First-principles data

[r²SCAN] chalcopyrite magnesium silicon nitride in I-42d: computed E_gap = 4.04 eV; vs experimental value: MgSiN2 (wurtzite-type superstructure, orthorhombic, Pna21): band gap = 5.6 eV (powder, X-ray absorption and emission spectroscopy)
[r²SCAN+D3(BJ)] orthorhombic InSbSe3 in Cmc21, -3% axial strain in the [100] direction (remark: without LO-TO splitting): ω_max(Γ) = 232 cm^-1
[GGA-PBEsol] trigonal CsRhSe2 in P-3m1: incompressibility = 59 GPa
[PET-OMAD-S (machine-learned potential)] rhombohedral Na4SSe in R-3m: mean phonon thermal conductivity κph at a temperature of 300 K = 2.610 W m-1 K-1, phonon thermal conductivity perpendicular to the c-axis at 300 K = 2.708 W m-1 K-1, lattice thermal conductivity κL along c at 300 K = 2.412 W m-1 K-1, average κL at 300 K (isotopically pure) = 2.623 W m-1 K-1